Computed values

LaSmSiO5 (C2/m) by r²SCAN (remark: 4f moments left out) -> magnetization M 0.00 μB per atom
tetragonal LiMnO2 (I41/amd) by r²SCAN+U -> magnetization M 0.00 μB per atom
CuSc$_{3}$O$_{6}$ (Ia$\bar{3}$, #206) by r²SCAN -> atomic volume 11.4 Å³/atom
NaSbTe$_{2}$ (R$\bar{3}$m, #166) by evGW0 -> calculated VBM–CBM gap 1.33 eV; vs experimental value: NaSbTe2 (alloy, Fm-3m): band gap 0.47 eV
Cu$_{2}$CdMn$_{3}$O$_{8}$ (P4$_{3}$32, #212) by r²SCAN+rVV10 -> atomic volume 10.5 Å³/atom
Al$_{5}$As$_{4}$P (I$\bar{4}$, #82) by r²SCAN+rVV10 -> calculated VBM–CBM gap 1.76 eV
WNi$_{3}$P$_{4}$ (P$\bar{1}$, #2) by r²SCAN+rVV10 -> E$_{f}$ -0.37 eV atom⁻¹
Cs3OsO6 (P63/mmc) by r²SCAN -> magnetization M 0.00 μB per atom
Fe11Co2Rh3 (Pm-3m), (221) surface by r²SCAN -> E$_{surf}$ 2.65 J/m²
NiWSiO6 (P1) by r²SCAN+U -> E$_{f}$ -2.31 eV atom⁻¹
V$_{3}$Mn$_{2}$Fe (Pm, #6) by r²SCAN (remark: the magnetic order is undecided) -> magnetization M 0.38 μB per atom
Ca$_{2}$ZrS$_{4}$(101) surface (Pnma, #62) by r²SCAN+rVV10 -> E$_{surf}$ 0.77 J/m²